Ge7S5Se2 (R-3m) by PET-OMat-S (machine-learned potential) => lowest zone-center optical phonon frequency (negative if imaginary) -122.5 cm⁻¹
W2N3I3 (Pm) by r2SCAN+rVV10 (remark: doubtful) => electronic DOS in a window of about ±0.2 eV centered on the Fermi energy 0.277 states/eV per atom
Ga2CuPdCa (I-4m2), 7.5 GPa by GGA-PBEsol => V/N 16.5 A^3/atom
RbCs3OI2 (Immm), biaxially strained by +1% in the (001) plane by r2SCAN+rVV10 => calculated lowest direct band-gap energy E_dir 1.194 eV
C3H6N10O3 (P1), 2 GPa by HSE06+D3(BJ) => calculated band gap 2.16 eV
yttrium dodecaboride (Fm-3m) by SCAN (remark: doubtful: it includes the strain energy of another functional's geometry) => E_f -0.26 eV/atom
GaVO4 (Cmmm), on the lattice of GaTaO4 by GGA-PBEsol => modulus of rigidity (Hill average) 77.85 GPa, Hill Young's modulus EH 189.2 GPa, Voigt-Reuss-Hill Poisson ratio ν_VRH 0.215, polycrystalline longitudinal elastic wave velocity vl 6.767 km s⁻¹, isotropic aggregate VS 4.076 km s⁻¹
nickel monoaluminide (P2_13) by GGA-PBEsol (remark: doubtful) => modulus of rigidity (Hill average) 86.57 GPa, Hill Young's modulus EH 221.4 GPa, Voigt-Reuss-Hill Poisson ratio ν_VRH 0.279, polycrystalline longitudinal elastic wave velocity vl 6.896 km s⁻¹, isotropic aggregate VS 3.818 km s⁻¹, Debye temperature from elastic wave velocities 553.5 K; vs experiment: NiAl (B2, Pm-3m): shear modulus 71.5 GPa (298 K); NiAl (CsCl type (B2), Pm-3m): Poisson's ratio 0.31; NiAl (Pm-3m): Young's modulus 190 GPa
PtCo4Fe (P6/mmm) by HISS => magnetic moment per atom 1.83 μB per atom
tellurium dioxide (C2/c) by HSE06+BSE => lowest direct exciton binding energy 0.835 eV, first bright exciton energy EX 4.157 eV, refractive index at λ = 589 nm from the Bethe–Salpeter equation 2.235; vs experiment: TeO2 (P41212): refractive index 2.35
Sr2AgO2Cl (R-3m) by SevenNet-l3i5+D3(BJ) (machine-learned potential) => K0 56 GPa
AgSbF4 (P4/mmm) by PET-MAD-S 1.6+D3(BJ) (machine-learned potential) => lowest zone-center optical phonon frequency (negative if imaginary) -172.1 cm⁻¹
Ti4CN3 (Cmmm), uniaxial strain ε = +1.6% along [010] by TM => calculated band gap 0.00 eV
S (P3221) by r2SCAN+D3(BJ) => V/N 23.8 A^3/atom; vs experiment: S (Fddd): volume 25.76 Å³/atom (298 K, diffraction)
C18H12N6NiS4 (P-1), 4 GPa by LDA => calculated lowest direct band-gap energy E_dir 1.000 eV
GaPt6Cr (P4/mmm) by MACE-MPA-0 (machine-learned potential) => lowest zone-center optical phonon frequency (negative if imaginary) 71.54 cm⁻¹
ordered MnAl2.5Ga0.5 (Pbam) by r²SCAN (remark: not the ground state) => E_f -0.16 eV/atom
AgZrGe (P4/nmm) by MACE-MPA-0 (machine-learned potential) (remark: without LO-TO splitting) => highest Γ-point phonon frequency 207 cm⁻¹
Ba4GeBr10 (I4/m) by HSE => calculated lowest direct band-gap energy E_dir 4.059 eV
SnMg2SiN4 (I-42m), 3 GPa by HSE => electron effective mass m* 0.27 m_0
Ca2AlCrF10 (P-1), at 3 GPa by HSE => calculated band gap 5.57 eV
MgHg2STe2 (I-4m2), biaxially strained by +0.5% in the (110) plane by GAM => E_strain 0.137 meV atom⁻¹, average in-plane stress (σxx + σyy)/2 (tensile > 0) 0.170 GPa
W3MoCa6O18 (R3) by MACE-MPA-0 (machine-learned potential) => modulus of rigidity (Hill average) 28.29 GPa, Hill Young's modulus EH 75.19 GPa, C11 128.9 GPa, C12 61.64 GPa, C13 51.94 GPa, C33 87.41 GPa
V2Co4PtGeSi4 (I4mm) by GGA-PBEsol => V/N 11.6 A^3/atom